DFT results

ordered LaCl1.5I1.5 in Amm2, No. 38
functional: LDA (VWN)
average electron effective mass: 1.42 m0

Sr2CoIn3 in P63/mmc
functional: PBE
atomic volume: 26.2 Å³ per atom

CoNiAl2 in P4/mmm, +1.2% biaxial strain in the (100) plane
functional: PET-OMAD-S (machine-learned potential)
energy relative to the unstrained structure: 2.465 meV atom⁻¹
average in-plane stress (σ_xx + σ_yy)/2 (tensile > 0): 2.863 GPa

D022 Mn3Ga
functional: revPBE
atomic volume: 13.3 Å³ per atom

Cs4PbSnSe6 in Cm, No. 8
functional: PBE
unit-cell parameter a: 15.31 Å
cell length b: 7.653 Å
cell length c: 10.93 Å
mass density: 4.235 g/cc
average nearest-neighbour interatomic distance: 2.940 Å
conventional unit cell angle β: 125.4 °

ordered Zr0.5Ti0.5O2 in P-4m2, No. 115, external pressure of 2.5 GPa
functional: rSCAN
theoretical minimum vertical band gap: 2.802 eV
observed: Zr0.5Ti0.5O2 (alloy, Pbcn) at ambient pressure: band gap 3.65 eV (diffuse reflectance at room temperature)

Ba3Sn2TiO9 in P4/mmm, No. 123
functional: MACE-MPA-0 (machine-learned potential)
enthalpy of formation: -2.62 eV/atom

SnPtS4 in P2/m, No. 10
functional: PBE+D3(BJ)
atomic volume: 20.0 Å³ per atom

Sr2TiRuO6 in P4/mmm, +4.5% shear strain between [100] and [001]
functional: LDA
DOS within ~0.2 eV of E_F: 0.389 states/eV per atom
highest spin magnetic moment among all atomic sites: 0.001 μB

RbAgCl2 in P-3m1, No. 164
functional: PBE
theoretical minimum vertical band gap: 2.590 eV

KHgSb in P63/mmc, -4.5% uniaxial strain along [1-100]
functional: PBE
energy relative to the unstrained structure: 10.10 meV atom⁻¹
uniaxial stress (+ tensile, − compressive): -2.125 GPa

Ru4GeSi in P-6m2
functional: AM05
remark: doubtful: it includes the strain energy of another functional's geometry
enthalpy of formation: -0.04 eV/atom

BiGaO3 in R3c
functional: MACE-MPA-0 (machine-learned potential)
bulk modulus B: 104 GPa

FeNbO2S2 in Pm, at 8 GPa
functional: PBEsol
net magnetization: 0.17 μB/atom

ordered Ge0.125Si0.875 in P-4m2, No. 115
functional: PBEsol
bulk modulus B: 88 GPa

TaNbAsP in Imm2, No. 44, (010)-plane biaxial strain: +3%, cell clamped out of plane
functional: PBEsol
remark: doubtful
DOS within ~0.2 eV of E_F: 0.173 states/eV per atom